According to r²SCAN, TiMoN in I-4m2 (under uniaxial strain of +2% in the [001] direction) has a N(E) within ~0.2 eV of E_F of 0.555 states/eV per atom.
At the PBEsol level, Mo3Si (trimolybdenum silicide) in Fm-3m (keeping the Fe3Si lattice) shows a N(E) within ~0.2 eV of E_F of 0.481 states/eV per atom and an average Fermi velocity of 6.213 10⁵ m/s.
At the AM05 level, V2GaN in P6_3/mmc shows a N(E) within ~0.2 eV of E_F of 0.775 states/eV per atom.
According to PBEsol+SOC, GdIn in Pm-3m (remark: doubtful) has a N(E) within ~0.2 eV of E_F of 1.198 states/eV per atom.
At the r²SCAN level, WTiO4 in Cmmm (P = 6 GPa) shows a N(E) within ~0.2 eV of E_F of 0.569 states/eV per atom.
At the r²SCAN level, rock-salt ScS in Fm-3m shows a N(E) within ~0.2 eV of E_F of 0.519 states/eV per atom and an average Fermi velocity of 7.454 10⁵ m/s.
According to PBEsol, NiCu9 in P-6m2 (under uniaxial strain of +2% in the [11-20] direction) has a N(E) within ~0.2 eV of E_F of 0.411 states/eV per atom, a largest single-site spin moment (m_max) of 0.000 μB and an axial stress under uniaxial loading (tensile positive) of 3.628 GPa.
According to r²SCAN, Ti2Mo2CN in I-4m2 has a N(E) within ~0.2 eV of E_F of 0.804 states/eV per atom.
According to r²SCAN, Hf2ZrNiSi4 in Pm (under uniaxial strain of -1% in the [010] direction) has a N(E) within ~0.2 eV of E_F of 0.499 states/eV per atom, a ΔE vs. the undeformed cell of 0.772 meV per atom and an axial stress under uniaxial loading (tensile positive) of -1.263 GPa.
According to PBE, ZrReS3Te in P3m1 (-1.2% (0001) biaxial strain) has a N(E) within ~0.2 eV of E_F of 0.909 states/eV per atom.
Experimentally, unstrained ZrB2 (P6/mmm) has a shear modulus of 231.7 GPa (single crystal, 300 K, rectangular parallelepiped resonance), a Young's modulus of 489 GPa and a C12 of 56.9 GPa (single crystal, 300 K). Experimentally, unstrained ZrB2 (hexagonal, P6/mmm) has a C11 of 568 GPa and a C13 of 121 GPa. At the PBEsol level, ZrB2 (zirconium boride) in P6/mmm (keeping the TaB2 lattice) shows a N(E) within ~0.2 eV of E_F of 0.099 states/eV per atom, a Hill shear modulus of 313.8 GPa, a Hill-averaged Young's modulus of 736.8 GPa, a C11 of 772.6 GPa, a C12 of 112.0 GPa and a C13 of 242.7 GPa.
According to r²SCAN, HfTaSiGe in Pmm2 (at 16 GPa) has a N(E) within ~0.2 eV of E_F of 0.396 states/eV per atom.
According to PBE, TaTiRu2 in P4/mmm (+4.5% shear, axes [110] and [001]) (remark: doubtful) has a N(E) within ~0.2 eV of E_F of 0.876 states/eV per atom.
At the PBE level, CoZnTe2 in R3m (under uniaxial strain of +3% in the [1-100] direction) shows a N(E) within ~0.2 eV of E_F of 0.526 states/eV per atom, an average Fermi velocity of 3.526 10⁵ m/s, a spin polarization near the Fermi level of -10.84 % and a largest single-site spin moment (m_max) of 1.756 μB.
At the revPBE level, ZrPtSi2 in Pmma shows a N(E) within ~0.2 eV of E_F of 0.525 states/eV per atom.
At the PW91 level, ordered NbW0.5Mo1.5 in Cmm2 shows a N(E) within ~0.2 eV of E_F of 0.549 states/eV per atom.